crystal & symmetry & case & method & remark & result & experiment \\
\hline
LaPt2As2 & I4/mmm & - & SCAN+rVV10 & doubtful: it includes the strain energy of another functional's geometry & E_form -1.10 eV atom⁻¹ & - \\
NbPt₃ & Pm3̄m & under biaxial strain of -0.5% in the (001) plane & HSE & - & volume 15.5 Å³ per atom & unstrained NbPt3 (P21/m): volume = 15.35 Å³/atom (diffraction) \\
Ba4AsSe2Br & P2/m & - & HSE & - & volumetric mass density 4.785 g/cc; mean nearest-neighbour (NN) spacing 3.289 angstrom; lattice parameter along the a axis 8.155 angstrom; lattice parameter b 4.742 angstrom; length of lattice vector c 8.173 angstrom; angle between the a and c axes of the conventional cell 108.8 deg & - \\
PdPtAu2Cu2In2 & C222 & - & GAM & - & volume 17.1 Å³ per atom & - \\
LaTaO₄ & I4₁/amd & at the lattice parameters of LaVO₄ & HSE & - & mean nearest-neighbour (NN) spacing 1.914 angstrom; ⟨d⟩ from the Ta site to its 4 NNs 1.821 angstrom & - \\
In₃Ga₂As₂Bi₃ & R3m & at the lattice parameters of In₃Ga₂As₂Sb₃ & r²SCAN & - & softest optical mode frequency at q = 0 (negative if unstable) 18.66 cm^-1 & - \\
Rh₂Ge & P6̄2m & - & GGA-PBEsol & - & volume 14.1 Å³ per atom & Rh2Ge (Pnma): volume = 13.73 Å³/atom (diffraction) \\
Sr₂ZnO₃ & Pnma & - & MACE-MPA-0 (machine-learned potential) & - & volume 15.2 Å³ per atom & - \\